DFT results

Cu2CdSiS4 (C2) / M11 / calculated band gap 7.44 eV [measured: Cu2CdSiS4 (wurtz-stannite, Pmn21): band gap 2.45 eV (300 K, indirect)]
C<sub>16</sub>H<sub>15</sub> (No. 2), under 1.5 GPa pressure / DD-RSH-CAM / calculated band gap 2.32 eV
Ca<sub>2</sub>BiNbO<sub>6</sub> (No. 12) / OFR2 / calculated band gap 1.90 eV
Hf<sub>2</sub>Re<sub>3</sub>Fe (No. 166), lattice fixed to that of Hf<sub>2</sub>Mn<sub>3</sub>Fe / r²SCAN / calculated band gap 0.00 eV
hexagonal CdTe / r²SCAN / calculated band gap 1.20 eV [measured: CdTe (wurtzite, P63mc): band gap 1.53 eV (nanostructure, micro-photoluminescence)]
VSeSN<sub>3</sub>Cl<sub>2</sub> (No. 2) / r2SCANh / calculated band gap 1.50 eV
Sn<sub>4</sub>Se<sub>3</sub>SC<sub>4</sub>N<sub>4</sub>F<sub>4</sub> (No. 6) / B3PW91 / calculated band gap 3.70 eV
Zr<sub>3</sub>GeO<sub>8</sub> (No. 121), +1.6% axial strain in the [001] direction / HSE / calculated band gap 5.82 eV
Sn2MoSe2Te4 (P3m1) / HISS / calculated band gap 0.00 eV
C<sub>2</sub>H<sub>2</sub>N<sub>6</sub>O<sub>4</sub> (No. 14), under 1.5 GPa pressure / HSE06+D3(BJ) / calculated band gap 4.86 eV
C6H2F4O2 (P21/c), +3% biaxial strain in the (010) plane / HSE06+D3(BJ) / calculated band gap 4.32 eV
Ba<sub>3</sub>TiO<sub>5</sub> (No. 215) / OFR2 / calculated band gap 2.36 eV
KRuO<sub>3</sub> (No. 11) / AM05 / calculated band gap 0.00 eV
As2Cs3K2Rb (P3m1, no. 156) / PBEsol+D3(BJ) (remark: doubtful: the gap is so narrow that the bands may be crossed or inverted) / calculated band gap 0.02 eV
C<sub>6</sub>H<sub>8</sub>N<sub>2</sub>O<sub>2</sub> (No. 14), biaxially strained by +1% in the (010) plane / r2SCAN0 / calculated band gap 4.13 eV
InCu2Sb (P21/m) / HSE / calculated band gap 0.00 eV